| Crystal | Symmetry | experiment | Method | Volume [Å³/atom] |
|---|---|---|---|---|
| Si3Ge3N8 | No. 166 | - | DFT-LDA | 8.9 |
| B2NP | No. 160 | - | GGA-PBE | 8.9 |
| ceria (CeO2) | - | volume = 13.20 Å³/atom (diffraction) | MACE-MPA-0 (machine-learned potential) | 13.6 |
| HfTiNb2O8 | Cm | - | SevenNet-l3i5 (machine-learned potential) | 13.0 |
| ZrTi2N3 | No. 71 | - | GGA-PBE | 10.5 |
| β-cobalt | - | volume = 11.17 Å³/atom (diffraction) | optB88-vdW | 10.8 |
| Y2ScInAl8N12 | No. 8 | - | GGA-PBEsol | 12.0 |
| InGa2Al3N6 | No. 8 | - | SCAN | 11.5 |
| In2SbAs | No. 115 | - | optB88-vdW | 33.3 |
| alpha-quartz SiO2 | P3221 | volume = 12.58 Å³/atom (diffraction) | MACE-MPA-0 (machine-learned potential) | 13.4 |
| zinc-blende HgSe | F-43m | volume = 28.07 Å³/atom (diffraction) | GGA-PBEsol | 28.9 |
| diamond cubic Si | Fd-3m | volume = 20.02 Å³/atom (300 K, diffraction) | GGA-PBE | 20.4 |
| Zr2GeSiO8 | No. 82 | - | AM05 | 10.2 |
| Ca2TiNbO6 | No. 123 | - | GGA-PBE | 12.4 |
| Pb3Si2GeC6 | P31m | - | GGA-PBE | 14.7 |
| AlInN2 | No. 166 | - | MACE-MPA-0 (machine-learned potential) | 10.7 |
| scandium tantalate | No. 65 | - | PET-OMAD-S (machine-learned potential) | 11.8 |
| Ag3Pt | No. 221 | - | SevenNet-l3i5 (machine-learned potential) | 17.3 |
| CsRbSnI6 | No. 216 | - | GGA-PBE | 47.5 |
| Ba2SnPbO6 | No. 87 | - | SevenNet-l3i5 (machine-learned potential) | 15.6 |
| B3C6PN2 | No. 1 | - | PET-OMAD-S (machine-learned potential) | 6.6 |
| TlAlPAs | P3m1 | - | PET-MAD-S 1.6 (machine-learned potential) | 25.2 |
| hexagonal Na3Sb | P63/mmc | volume = 29.48 Å³/atom (diffraction) | MACE-MPA-0+D3(BJ) (machine-learned potential) | 27.5 |
| K2PtC2 | No. 164 | - | PET-MAD-S 1.6 (machine-learned potential) | 23.5 |
| Ti2WMoSi4 | No. 25 | - | r²SCAN | 14.6 |
| AlInGaAs3 | No. 9 | - | MACE-MPA-0 (machine-learned potential) | 25.4 |
| iridium | - | volume = 14.15 Å³/atom (diffraction) | GGA-PBE | 14.5 |
| BaPbSr2Sn4O12 | I4/mmm | - | GGA-PBE | 14.1 |
| Fe2O3 | R-3c | volume = 10.06 Å³/atom (diffraction) | CHGNet 0.3.0 (machine-learned potential) | 10.7 |
| rock-salt ThN | Fm-3m | volume = 17.07 Å³/atom (diffraction) | GGA-PBEsol | 16.8 |
| trigonal tellurium | - | volume = 34.00 Å³/atom (diffraction) | GGA-PBE | 35.1 |
| lanthanum copper oxyselenide | No. 129 | volume = 18.19 Å³/atom (diffraction) | MACE-MPA-0 (machine-learned potential) | 18.4 |